First-principles data

Hf3ZrN2 (Cc) by DFT-LDA -> computed VBM–CBM gap 0.0 eV
CaSnO3 (Pm-3m), cell parameters taken from CaTiO3 by mBJ -> computed VBM–CBM gap 5.3 eV [observed: unstrained CaSnO3 (perovskite, Pnma): optical gap 4.44 eV]
beta-GaS (P63/mmc), +1.6% biaxial strain parallel to (0001), zero out-of-plane strain by HSE06@PBE -> computed VBM–CBM gap 2.2 eV [observed: unstrained GaS (layered hexagonal, P63/mmc): band gap 2.52 eV (photoconductivity spectroscopy)]
OsSbS (P21/c), +1.5% axial strain in the [100] direction by HSE06@PBE -> computed VBM–CBM gap 1.8 eV [observed: unstrained OsSbS (P21/c): band gap 1.2 eV (thermal gap, from data above 700 K, resistivity vs temperature)]
Al4TeSeS2 (P3m1) by PBE0@PBE -> computed VBM–CBM gap 1.7 eV
ZnBAlS4 (I-4) by HSE06@PBE -> computed VBM–CBM gap 4.0 eV
SiGe (P3m1) by GW (G0W0 from PBEsol) -> computed VBM–CBM gap 0.6 eV [observed: Si0.5Ge0.5 (alloy, amorphous): optical gap 1.43 eV (film, hydrogenated a-Si,Ge:H, about 50 at.% Ge, magnetron sputtered, Tauc plot)]
Hg5ZnP2BiAs (Amm2) by GGA-PBEsol -> computed VBM–CBM gap 0.0 eV